Q: What does PBE give for RuMoRbAs₂ (I4̄m2, no. 119)?
A: The volume is 23.5 Å³/atom.

Q: What does vdW-DF-cx give for ZnCdTe₂ (R3̄m, no. 166)?
A: The volume is 25.6 Å³/atom.

Task: estimate the PET-OMat-S (machine-learned potential) result for carborundum (SiC) (P3m1, no. 156) (uniaxial [0001] strain of +3%).
Answer: volume 10.8 Å³/atom
Experiment gives unstrained SiC (24-layer polytype, R3m) a volume of 10.37 Å³/atom (diffraction).

Q: What does PBEsol give for InPd₅As (P4/mmm, no. 123) (+1.5% isotropic strain within the (001) plane)?
A: The volume is 16.1 Å³/atom.

Q: What does PBE give for post-perovskite calcium iridate?
A: The volume is 11.6 Å³/atom.
In experiments on CaIrO3 (Cmcm), the volume is 11.34 Å³/atom (diffraction).

Q: What does PET-MAD-S 1.6 (machine-learned potential) give for YScO₃ (R3c, no. 161) (uniaxial [0001] strain of -2.25%)?
A: The volume is 12.7 Å³/atom.

Q: What does PET-MAD-S 1.6 (machine-learned potential) give for Nb₂ZrN₃ (Immm, no. 71)?
A: The volume is 11.3 Å³/atom.

Q: What does PBE give for Sn₃Ge₃Si₄ (Imm2, no. 44) (uniaxial [010] strain of -0.75%)?
A: The volume is 25.6 Å³/atom.